InGa2N2As in P3m1, neutral Ga vacancy (next to 1 N), 24-atom cell by SCAN => N(E) within ~0.4 eV of EF 0.173 states/eV per atom
(110) Al1 Cr1 Fe1 Hf1 surface in F4̄3m, 4.3 Å thick by mBEEF => largest atomic spin magnetic moment 3.208 μB
Mn2Ti3O8 in C2/m by hybrid DFT (HSE06) (remark: not the ground state) => largest atomic spin magnetic moment 4.576 μB
(010) Sc6 Se5 Si1 surface in C2/m, 11.5 Å thick by SevenNet-l3i5 (machine-learned potential) => surface energy σ 0.65 J/m²
Mn1 Nb1 O4 in I4̄m2 by AM05 => net magnetization 0.65 μB per atom
(101̄0) Ag3 Sn1 surface in P6₃/mmc, 10.3 Å thick by WC (remark: doubtful: it includes the strain energy of another functional's geometry) => surface energy σ 0.80 J/m²
Ag3 As1 O4 in R3c by DFT (r2SCAN) => calculated maximum bandgap in the neighbourhood of the Fermi energy 0.459 eV, calculated energy gap between occupied and unoccupied states 0.459 eV; vs experimental value: Ag3 As1 O4 (P-43n): optical gap = 1.55 eV (from a Tauc plot for direct transitions, at an unstated temperature, by diffuse reflectance, on a powder)
Ag1 Al2 Co1 in P3̄m1 by EAM (force field) (remark: doubtful: it relaxed to a cell whose proportions differ from the given one's by over 8%) => lowest zone-centre optic mode frequency (negative when imaginary) 57.67 1/cm
Ga1 In5 P6 in C222, neutral vacant In site (Va_In) (site 3 of 3), 24 atoms per supercell, pure elements as reference by hybrid DFT (HSE06) (remark: doubtful: it includes the strain energy of another functional's geometry) => defect formation enthalpy ΔHf 5.04 eV
LaFeCoB2 in I-4m2, neutral B vacancy, 25-atom cell, from the pure elements by r2SCAN+rVV10 => defect formation enthalpy ΔHf 2.45 eV
(100) N1 Nb1 Zr1 surface in P4/nmm, 4.9 Å thick by DFT (r2SCAN) => nearest-neighbor distance averaged over all atoms 2.121 Å, z_max − z_min of the slab's atomic positions 3.272 Å, minimum nearest-neighbour distance 2.007 Å
(112̄0) N3 Sc1 Y2 surface in P3̄m1, 6.7 Å thick by hybrid DFT (HSE06) => calculated band-gap energy 1.92 eV
Al6 Sr1 Zn2 in P4/mmm by hybrid DFT (HSE06) (remark: doubtful) => N(E) within ~0.4 eV of EF 0.347 states/eV per atom
Au5 Pd5 Sr2 in Pmmm, Ba atom occupying a Sr lattice site (Ba_Sr) (next to 6 Au and 12 Pd), 1/4 substitution by DFT (r2SCAN) => N(E) within ~0.4 eV of EF 0.409 states/eV per atom
Au4 In5 Sn3 in Cm, Al atom occupying an In lattice site (Al_In) (site 3 of 5), 1/15 substitution by DFT (r2SCAN) => N(E) within ~0.4 eV of EF 0.321 states/eV per atom
(110) B1 Ru1 surface in I4₁md, 4.0 Å thick by DFT (PBEsol) => surface energy σ 3.43 J/m²
La6OsI10 in P-1, neutral Os interstitial, 34-atom cell by MVS => net spin magnetization integrated over the cell 0.000 μB, largest atomic spin magnetic moment 0.088 μB
SnGe2SiC2 in P1 by DFT (PBEsol) => formation energy per atom 0.51 eV/atom
Pt4 Se5 Te5 Ti1 in P3m1, neutral Ti interstitial (Tiᵢ), 45 atoms per supercell, pure elements as reference by DFT-LDA (remark: doubtful: it includes the strain energy of another functional's geometry) => defect formation enthalpy ΔHf -1.80 eV
TiCoNiCu in P4mm by PBEsol+SOC => N(E) within ~0.2 eV of EF 0.492 states/eV per atom, largest atomic spin magnetic moment 0.278 μB, maximum absolute m_orb over all atomic sites 0.013 μB
Sr3Ti2O6 in I4/mmm by hybrid DFT (HSE06) => N(E) within ~0.4 eV of EF 0.187 states/eV per atom
T′-La₂CuO₄, Se atom occupying an O lattice site (Se_O) (4-fold site), 1/20 substitution by DFT-LDA (remark: doubtful: it includes the strain energy of another functional's geometry) => ΔE_sub 5.88 eV
Cu1 Ge4 Pt3 Y2 in P4̄m2, neutral vacant Ge site (Va_Ge) (site 1 of 3), 30 atoms per supercell, pure elements as reference by DFT (r2SCAN) => defect formation enthalpy ΔHf 0.81 eV
ordered SnS₁.₅Se₀.₅ in C2, Sb atom occupying a S lattice site (Sb_S) (site 2 of 2), 1/18 substitution by optB88-vdW (remark: doubtful: it relaxed to a cell whose proportions differ from the given one's by over 8%) => net spin magnetization integrated over the cell 1 μB, largest atomic spin magnetic moment 0.592 μB
ordered Sn₀.₀₆₂₅Ge₀.₀₆₂₅Si₀.₈₇₅ in I4̄m2, neutral vacant Si site (Va_Si) (next to 4 Si), 32-atom supercell by DFT (PBEsol) => mean radial displacement of the defect's first coordination shell (positive outward) -0.210 Å, largest host-atom relaxation distance 0.467 Å
ScAgSe2 in P-3m1 by DFT (r2SCAN) => a 3.900 Å, lattice parameter c 6.625 Å
(112̄0) Ag1 Br3 surface in R3̄m, 12.5 Å thick by revTPSS => ionization energy 6.13 eV
Ca1 Ni3 Si2 in P6/mmm by DFT (r2SCAN) => a 5.173 Å, lattice parameter c 3.572 Å
HfTaNb in I4mm, (100) surface, 5.0 Å film by r2SCAN+SOC (remark: doubtful) => N(E) within ~0.2 eV of EF 0.990 states/eV per atom
Al2 Mg3 Pd4 in P3̄m1 by TM => N(E) within ~0.4 eV of EF 0.382 states/eV per atom
(101) Al4 Mo2 Sc1 surface in I4/mmm, 8.2 Å thick by DFT-LDA => work function φ 4.69 eV
Au1 Sb2 Sn3 in I4/mmm, Mg atom occupying a Sn lattice site (Mg_Sn) (next to 4 Au and 2 Sb), 1/15 substitution by r2SCAN+SOC => N(E) within ~0.4 eV of EF 0.432 states/eV per atom